Calculated properties

Task: estimate the r²SCAN result for Ti2InN MAX phase (remark: without LO-TO splitting).
Answer: top optical phonon 576 cm-1

Q: What does PBEsol give for Mn2Au3Cu (space group P4/mmm)?
A: The energy of formation is 0.0 eV/atom.

Task: estimate the r²SCAN result for BeZnPb2P2As2 (space group P1) (remark: doubtful: the gap is so narrow that the bands may be crossed or inverted).
Answer: calculated smallest direct gap 0.165 eV

Q: What does SevenNet-l3i5+D3(BJ) (machine-learned potential) give for CdBe3S3Se (space group Pmm2, #25)?
A: The lowest optical phonon at the zone centre (negative if imaginary) is 61.82 cm⁻¹.

Q: What does r²SCAN give for ordered InP0.4As0.6 (space group Cm, #8)?
A: The calculated band gap is 0.4 eV.
Measurements on InP0.4As0.6 (alloy, F-43m) find a band gap of 0.79 eV (film, 77 K, photoluminescence).

Task: estimate the PBEsol result for BaAl2Ge2 (space group I4/mmm, #139).
Answer: resistivity from phonons at 300 K (in the basal plane) 23.80 μΩ cm, resistivity from phonons at 300 K (along c) 24.96 μΩ cm, electron-phonon coupling constant λ 0.298 and electrons' mean free path at 300 K 12.16 nm

Q: What does rigid-ion Morse (force field) give for inverse spinel Mg2SnO4 (space group Imma, #74)?
A: The volume is 12 Å³/atom.

Task: estimate the r²SCAN result for Sn6Se2Te3S (space group C2, #5).
Answer: lattice constant a 7.545 Å, lattice constant b 13.56 Å, lattice constant c 7.543 Å, β of the conventional cell 110.3 °, mean distance from Te to its 6 nearest neighbours 3.181 Å and mean distance from S to its 6 nearest neighbours 3.069 Å

Q: What does TPSSh give for Mg3CdZn2O6 (space group P3m1, #156)?
A: The calculated band gap is 1.4 eV.

Q: What does PBEsol give for SrLaCo (space group Cmcm)?
A: The volume is 31 Å³/atom.

Task: estimate the r²SCAN result for Fe3PtNi2 (space group Cmmm).
Answer: density of states within about 0.2 eV of the Fermi level 0.590 states/eV per atom, spin polarisation near the Fermi level -52.23 % and largest spin moment on one atom 3.109 μB

Task: estimate the HSE06 result for ZrMnPt (space group P4/nmm, #129) (remark: not the ground state).
Answer: density of states within about 0.2 eV of the Fermi level 0.380 states/eV per atom, spin polarisation near the Fermi level -4.04 %, shear modulus (Hill average) 55.24 GPa, Young's modulus (Hill average) 144.9 GPa, elastic constant C11 193.1 GPa and elastic constant C12 120.6 GPa

Task: estimate the PBEsol result for GaAlB2P4 (space group Cm).
Answer: mean electron mass 0.37 m_e

Task: estimate the WC result for Li2BeSi (space group F-43m, #216).
Answer: mean electron mass 0.42 m_e

Task: estimate the PBEsol result for Y3Co2Zn (space group P4/mmm).
Answer: elastic constant C13 54.57 GPa, elastic constant C33 128.2 GPa, elastic constant C44 35.88 GPa, largest spin moment on one atom 0.567 μB, Poisson's ratio (Hill average) 0.292 and longitudinal speed of sound in a polycrystal 4.577 km/s

Task: estimate the r²SCAN result for ZnGeO3 (space group Amm2) (+1.6% uniaxial strain along [010]).
Answer: longest distance from Ge to its first shell of neighbours 1.808 Å and mean transverse strain -0.578 %